DFT results

[PBEsol] monoclinic Si3Sn (P2/m, #10), (100) surface, 17.1 Å film, hydrogen-capped: calculated band gap = 0.24 eV
[HSE06@PBE] chalcopyrite AgGaSe2 (I-42d), (110) surface, 4.2 Å film: calculated band gap = 3.22 eV; vs measured: bulk AgGaSe2 (chalcopyrite, I-42d): band gap 1.82 eV
[HSE06@PBE] TlGaTe2 (I4/mcm): calculated band gap = 0.92 eV; vs measured: band gap 0.84 eV (thermal gap from electrical transport)
[HSE06] rhombohedral Bi2GeSeTe3 (R3m, #160) (remark: doubtful: the step to a band edge, which was taken from another method's bands, may not hold here): calculated band gap = 0.41 eV
[PBE+D3(BJ)] rhombohedral Al2As5B3 (R3m, #160): calculated band gap = 0.28 eV
[B3LYP] monoclinic O6Se2Sn (P2_1/c, #14): calculated band gap = 5.11 eV
[PBE] cubic HK3Te (Pm-3m, #221): calculated band gap = 2.95 eV
[PBE+D4] Al6As3Sb2P (Cm): calculated band gap = 1.21 eV
[HSE06@PBE] rhombohedral GaInO3 (R3c, #161): calculated band gap = 3.30 eV; vs measured: GaInO3 (β-Ga2O3 type, C2/m): band gap 3.3 eV (approximate)
[PBE] tetragonal GeO4Zn2 (I-42d, #122), (110) surface, 10.1 Å film: calculated band gap = 1.79 eV; vs measured: bulk GeO4Zn2 (R-3): band gap 4.68 eV
[LAK] AsIn, slab cut parallel to the (110) plane, about 9 Å thick, with Sb for the outermost As: calculated band gap = 0.99 eV
[rev-vdW-DF2] tetragonal Ga4Na (I4/mmm, #139), (100) surface, 8.4 Å film: calculated band gap = 0.00 eV
[HSE06@PBE] BaSrHf2O6 (I-42m): calculated band gap = 5.72 eV
[HSE06@PBE] Ga3PAs2 (I-4m2): calculated band gap = 1.71 eV
[BLYP] orthorhombic MoSe4W (Pmmn, #59), isolated sheet, 1 layer: calculated band gap = 1.51 eV; vs measured: Mo0.5W0.5Se2 (monolayer, P63/mmc): optical gap 1.63 eV (monolayer, 12 K, photoluminescence)
[PBEsol] orthorhombic GeRh2Si (Pmc2_1, #26): calculated band gap = 0.00 eV
[PBE] monoclinic As2GaIn4Sb3 (Cm, #8): calculated band gap = 0.00 eV
[HSEsol] pilsenite (Bi4Te3): calculated band gap = 0.00 eV
[rVV10] orthorhombic PdS2 (Pbca, #61), isolated sheet, 2 layers: calculated band gap = 0.64 eV; vs measured: bulk PdS2 (Pbca): band gap 0.7 eV
[GW (G0W0 from PBE)] monoclinic Nb2O5 (C2/m, #12): calculated band gap = 4.06 eV; vs measured: Nb2O5 (phase not stated): band gap 3.48 eV
[rev-vdW-DF2] MoTe2 (P21/m), sheet, 1 layer: calculated band gap = 0.00 eV; vs measured: MoTe2 (P21/m): band gap 0.01 eV (film, 1 layer, Arrhenius fit of resistance near charge neutrality)
[PBE0@PBE] monoclinic HfO4Zr (P2_1, #4), (001) surface, 15.6 Å film: calculated band gap = 5.17 eV
[PBEsol] cubic BiCoTi (F-43m, #216), (110) surface, 4.2 Å film (remark: doubtful: the gap is so narrow that the bands may be crossed or inverted): calculated band gap = 0.05 eV
[PBE0@PBE] AlGa2Se2S, sheet: calculated band gap = 3.64 eV